{"formula": "NdPt2", "sg": "Fd-3m", "xc": "BEEF-vdW, with its ensemble's spread", "heat of formation [eV per atom]": -1.03, "lab value": "formation enthalpy -293.8 kJ/mol (powder, direct synthesis calorimetry)"}
{"formula": "YNiSb", "sg": "F-43m", "xc": "r2SCAN", "cell volume per atom [A^3/atom]": 21.1, "lab value": "volume 20.96 Å³/atom (diffraction)"}
{"formula": "Sc5Ga3", "sg": "P63/mcm", "xc": "revPBE+D3", "cell volume per atom [A^3/atom]": 20.0}
{"formula": "ReCl₃", "sg": "R3̄m", "xc": "vdW-DF-cx", "theoretical VBM–CBM gap [eV]": 0.97}